Simulation summary

2H-ScCuO2 (space group P63/mmc), -1% uniaxial strain along [0001] by rigid-ion Morse (force field) => volume 12.7 Å³/atom [experimental value: unstrained ScCuO2 (P63/mmc): volume 12.79 Å³/atom (300 K, diffraction)]
In₂S₂Se (space group I4₁md, tetragonal) by r2SCAN meta-GGA => frequency of the highest optical mode at Γ in the computed cell 347.9 cm⁻¹
ordered CdSe₀.₂Te₀.₈ (space group Imm2, orthorhombic) by GW (G0W0@r2SCAN) => calculated E_g^dir 1.424 eV [experimental value: CdSe0.2Te0.8 (alloy, F-43m): band gap 1.43 eV (photoluminescence)]
TiZr₂Si₂ (space group P4/mbm, tetragonal), on the lattice of TiTa2Si2 by BLYP => density of states N(E) averaged over approximately E_F ± 0.2 eV 0.917 states/eV per atom
Ta₃NbPt (space group Cm, monoclinic) by r2SCAN meta-GGA => formation energy -0.30 eV per atom
BaLaNi₂P₂ (space group P3̄m1, trigonal) by AM05 => formation energy -0.99 eV per atom
MgY₃C (space group Pm3̄m, cubic), on the lattice of MgY3O by r2SCAN meta-GGA (remark: without LO-TO splitting) => top zone-centre optical mode 264 cm⁻¹
KSr₃Zn₂ (space group P4mm, tetragonal) by DFT (PBEsol) => bulk modulus B 15 GPa
Ta₃Cr (space group P4/mmm, tetragonal), -1% biaxial strain in the (100) plane by r2SCAN meta-GGA => unit-cell edge length c 6.533 angstrom, density ρ 15.16 g/cc, average nearest-neighbour interatomic distance 2.728 angstrom, shortest Cr–neighbor distance in the first coordination shell 2.687 angstrom, longest center-to-vertex distance in the Cr coordination polyhedron 2.687 angstrom, relative change in the (100) interplanar spacing 1.286 %
Zr₅SiN₈ (space group R3̄m, rhombohedral) by PBE0 => volume 12.6 Å³/atom
Zr₄PdAg (space group Cmmm, orthorhombic), on the lattice of Zr4PdCu by optPBE-vdW => density of states N(E) averaged over approximately E_F ± 0.2 eV 0.555 states/eV per atom
Ba₂P (space group Fm3̄m, cubic) by PET-OMAD-S (machine-learned potential) => Hill-averaged shear modulus G_H 16.30 GPa, Young's modulus (Voigt–Reuss–Hill average) 42.36 GPa, C11 65.79 GPa, C12 19.88 GPa, C44 12.93 GPa, Poisson's ratio ν_H in the Hill approximation 0.299
Sc₂Al₃AgSe₈ (space group Imm2, orthorhombic) by r2SCAN meta-GGA => formation energy -1.21 eV per atom
Li3AgI4 (space group I-42m) by WC => calculated band gap 3.13 eV
BeHg4Te5 (space group I-4) by PET-OMAD-S+D3(BJ) (machine-learned potential) => volume 30.3 Å³/atom
ordered RbMgP₀.₅Sb₀.₅ (space group P4mm, tetragonal) by PET-MAD-S 1.6 (machine-learned potential) => bulk modulus B 25 GPa
Sc₂Ir₃Ga (space group R3̄m, rhombohedral), on the lattice of Y2Ir3Ga by DFT-LDA => density of states N(E) averaged over approximately E_F ± 0.2 eV 0.697 states/eV per atom
Ba3CaAg4Sn4 (space group C2) by r2SCAN meta-GGA => mean interatomic distance between barium and its 12 nearest neighbouring atoms 3.561 angstrom, mean interatomic distance between calcium and its 12 nearest neighbouring atoms 3.483 angstrom
Nb8Al (space group Fmmm) by rev-vdW-DF2 => density of states N(E) averaged over approximately E_F ± 0.2 eV 0.991 states/eV per atom
ordered Sn₀.₂₅Si₀.₇₅ (space group Pmma, orthorhombic), -1% uniaxial strain along [001] by optB86b-vdW => calculated band gap 0.00 eV
CrB-type YGe, -0.8% biaxial strain in the (001) plane by DFT (PBEsol) => volume 21.8 Å³/atom
WPtAu (space group I4mm, tetragonal) by MACE-MPA-0 (machine-learned potential) => formation energy 0.00 eV per atom
Ti₃Mo₂Rh (space group P4/mmm, tetragonal) by PET-OMat-S (machine-learned potential) => Hill-averaged shear modulus G_H 34.55 GPa, Young's modulus (Voigt–Reuss–Hill average) 97.21 GPa, C11 233.8 GPa, C12 155.4 GPa, C13 132.8 GPa, C33 255.5 GPa
hcp titanium, -1.2% biaxial strain in the (10-10) plane by r2SCAN meta-GGA (remark: without LO-TO splitting) => top zone-centre optical mode 187 cm⁻¹
ZrHf₂SSe₅ (space group P3m1, trigonal) by HSE06 hybrid DFT => calculated band gap 1.12 eV
ScAlCO (space group P63mc), +1.6% uniaxial strain along [1-100] by PET-MAD-S 1.6 (machine-learned potential) => average lattice thermal conductivity at 300 K 21.76 W/(m·K), 300 K lattice thermal conductivity (LTC) transverse to the c axis 22.91 W/(m·K), phonon thermal conductivity along the c-axis at 300 K 19.46 W/(m·K), lattice thermal conductivity (κ_xx + κ_yy + κ_zz)/3 at 300 K with one isotope per element 21.78 W/(m·K)
ordered Ba₀.₂₅Sr₀.₅Ca₀.₂₅Te (space group P2/m, monoclinic), +1% biaxial strain in the (100) plane, other dimensions held by HSE06 hybrid DFT => calculated E_g^dir 2.413 eV
MgGeAs₂O₈ (space group C2/m, monoclinic) by DFT (PBEsol) => Hill-averaged shear modulus G_H 56.16 GPa, Young's modulus (Voigt–Reuss–Hill average) 136.9 GPa, Poisson's ratio ν_H in the Hill approximation 0.219, longitudinal sound velocity v_l (polycrystalline) 5.850 km s⁻¹, polycrystalline transverse sound velocity 3.511 km s⁻¹
NaCaLaF₆ (space group P3, trigonal), -2% biaxial strain in the (0001) plane by HSE06 hybrid DFT => calculated band gap 9.78 eV
ordered Sr₀.₂₅Ca₀.₇₅O₂ (space group P2, monoclinic) by DFT (PBEsol) => harmonic average of the effective mass of holes over crystal directions 1.416 mₑ, Hill-averaged shear modulus G_H 42.07 GPa, Young's modulus (Voigt–Reuss–Hill average) 109.2 GPa, frequency of the highest optical mode at Γ in the computed cell 886.0 cm⁻¹, formation energy referenced to the C2/c phases of SrO₂ and CaO₂ 11.14 meV per atom, Poisson's ratio ν_H in the Hill approximation 0.298
LiH₄WNS₄ (space group I4̄, tetragonal) by SCAN+rVV10 => calculated band gap 2.11 eV
CaMg₄Ge₃ (space group P4/mmm, tetragonal) by DFT-LDA => volume 21.0 Å³/atom